Calculated properties

crystal  space group  case  experiment  theory  remark  result
TiPtNiAl₃(010) surface  Amm2  7.8 Å thin film  -  DFT-PBEsol  -  work function 4.45 eV
awaruite (FeNi₃)  -  (111)-oriented surface, 4.0 Å thin film  -  DFT (LDA)  -  spin polarisation near the Fermi level -76.02 %; largest spin moment on one atom 3.018 μB
gray antimony (Sb)  -  (0001)-oriented surface, 7.4 Å thin film  -  PBE+D3(BJ)  doubtful  density of states within about 0.2 eV of the Fermi level 0.094 states/eV per atom
Sc₂SeS₂  -  isolated sheet  -  DFT-PBEsol  -  ionization potential 6.45 eV
HfPtSi  Pnma  (010) surface, 5.8 Å film  -  SevenNet-l3i5 (machine-learned potential)  -  surface energy 1.79 J/m²
InAlS₂O  C2  -  -  MACE-MPA-0 (machine-learned potential)  -  transverse speed of sound in a polycrystal 2.328 km/s; elastic Debye temperature 300.7 K
Ga₃AlP₂Sb₂  Cm  selenium-on-antimony substitution (next to 2 Al and 2 Ga), substitution level 1/8  -  DFT-r2SCAN  -  lattice constant a 15.05 Å; lattice constant b 4.112 Å; lattice constant c 7.060 Å; mean distance from the doped site to its 4 nearest neighbours 2.588 Å; change in volume per atom -0.881 %
CdI2-type SnSe₂  -  isolated sheet, thickness 1 layer  SnSe2 (P-3m1): electron affinity = 5.18 eV (n-type)  PBEsol+D3(BJ)  -  electron affinity 5.24 eV
tolbachite (CuCl₂)  -  -  volume = 21.92 Å³/atom (diffraction)  PBE+D3(BJ)  -  volume 21.5 Å³ per atom
TiAlC2  R-3m  (10-10) surface, 3.6 Å film  -  DFT (LDA)  -  work function 4.23 eV
α-LiGaO2  R-3m  (11-20) surface, 8.7 Å film  -  HSE06@PBE  -  electron affinity 2.98 eV
Li₂SiO₃  Cmc2₁  -  volume = 9.84 Å³/atom (diffraction)  PET-MAD-S 1.6 (machine-learned potential)  -  volume 9.7 Å³ per atom